Simulation summary

formula; space group; case; experiment; functional; result
gallium tantalate; P-42c, no. 112; -; -; r²SCAN+rVV10; "calculated density 5.09 g/cm3; cohesive energy of the solid 6.22 eV/atom"
Nb3AuH2; Ama2; -; -; r²SCAN; "rigidity modulus 61 GPa; elastic modulus (E) 165 GPa"
Ga4B6O15; R3, no. 146; -; -; r²SCAN; magnetic moment per atom 0.00 μB/atom
RbRuC2O6; R-3, no. 148; -; -; r²SCANh; "maximum atomic magnetic moment μ_max 0.64 μB; net magnetization 0.00 T; energy advantage of parallel spin alignment over the best alternative arrangement -7 meV per magnetic atom"
Fe3U2Si; P6_3/mmc, no. 194; -; -; r²SCAN; enthalpy of formation -0.22 eV/atom
Li2MnN2; I-4; -; -; r²SCAN+rVV10; "calculated density 3.01 g/cm3; formation energy ΔEcp relative to the most competing phases 143 meV atom⁻¹; cohesive energy of the solid 3.80 eV/atom"
Lu2MoO10Se2; P-1, no. 2; -; -; r²SCAN; theoretical energy gap 3.40 eV
Ni2Ba2O5; P3m1, no. 156; -; -; r²SCAN+U; enthalpy of formation -1.85 eV/atom
cobalt(II) chloride; Fm-3m, no. 225; -; CoCl2 (CdCl2 type, R-3m): formation enthalpy -313 kJ/mol, or -1.08 eV/atom; r²SCAN+rVV10; enthalpy of formation -0.71 eV/atom
UCsO3Br; P2_1/m, no. 11; -; -; r²SCAN; theoretical energy gap 2.11 eV
Bi3RbO4I2; Amm2, no. 38; -; -; r²SCAN; magnetic moment per atom 0.00 μB/atom
NbAuTl2O4; Amm2, no. 38; -; -; r²SCAN; volume per atom 16.5 Å^3/atom
Co3O5; C2/c; -; -; r²SCAN+U; "calculated density 6.29 g/cm3; formation energy ΔEcp relative to the most competing phases 93 meV atom⁻¹"
CuLa2SbS5; Ima2, no. 46; -; band gap 2.06 eV; HSE; theoretical minimum direct energy gap 2.22 eV
tetragonal ruthenium sesquisilicide; -; -; -; r²SCAN; enthalpy of formation -0.60 eV/atom
RbPbSb; Imm2; -; -; HSEsol; volume per atom 36.2 Å^3/atom
AgBrCl2; P42/m; no spin; -; GGA-PBE; enthalpy of formation -0.27 eV/atom
Gd2Mg8Bi7; R-3m; -; -; r²SCAN+rVV10; magnetic moment per atom 0.00 μB/atom
cobalt tetrafluoride; I4_1md, no. 109; element: Li; -; derived from the filling of voids (a learned potential's choice of filling); Li intercalation capacity 97 mAh/g
SnZnCu2Se2S2; Fmm2, no. 42; -; -; r²SCAN; enthalpy of formation -0.52 eV/atom
Li7Al; Pm-3; -; -; GGA-PBE; volume per atom 18.3 Å^3/atom
CuCs3O3; P-62m, no. 189; -; -; r²SCAN; "calculated density 4.89 g/cm3; formation energy ΔEcp relative to the most competing phases 42 meV atom⁻¹; cohesive energy of the solid 3.18 eV/atom"
vanadyl molybdate; P4/n, no. 85; -; -; HSE06+D3; magnetic moment per atom 0.00 μB/atom
matlockite-type lead bromofluoride; -; -; -; r²SCAN; enthalpy of formation -1.86 eV/atom
Li4Ga3H16B; Pmm2, no. 25; -; -; r²SCAN; magnetic moment per atom 0.00 μB/atom
PaLaRa2O6; P2_1/c, no. 14; -; -; r²SCAN; theoretical energy gap 3.72 eV
CsAs3O4Cl2; P1; -; -; r²SCANh; enthalpy of formation -1.35 eV/atom
K2H4S3O12; Fdd2, no. 43; -; -; G0W0 with the Bethe-Salpeter equation (from r²SCAN); "theoretical Eg^opt (G0W0+BSE) 8.09 eV; lowest direct exciton energy (G0W0+BSE) 8.09 eV; theoretical excitonic binding energy entering the optical bandgap 1.47 eV"
Cu4Sr3As4; Immm, no. 71; -; -; r²SCAN; "Fermi-level density of states normalized to its average on the emptier side 0.82; emptier-side mean DOS ⟨N(E)⟩ 0.17 per eV per atom"
KCs2OF; C2/m, no. 12; -; -; r²SCAN; enthalpy of formation -1.80 eV/atom
potassium chromate(VI); C2/m, no. 12; -; -; r²SCAN; first-step weight loss due to O2 release 7.2 %
WCr2Ba3O9; R-3m, no. 166; -; -; r²SCAN+U+rVV10; calculated density 6.82 g/cm3